First-principles data

We ran PBEsol on PbCdS2 (R-3m) and found that its volume is 22 Å³ per atom.
When orthorhombic AlGa3Sb3As (Amm2) is calculated with MACE-MPA-0 (machine-learned potential), the volume is 28 Å³ per atom.
We ran PET-MAD-S 1.6 (machine-learned potential) on NbW5 (Cmmm) (at 12 GPa) and found that its volume is 15 Å³ per atom.
Experiment gives ZnTe (F-43m) a volume of 28.22 Å³/atom (diffraction). When ZnTe (F-43m) is calculated with PBE+D3(BJ), the volume is 28 Å³ per atom.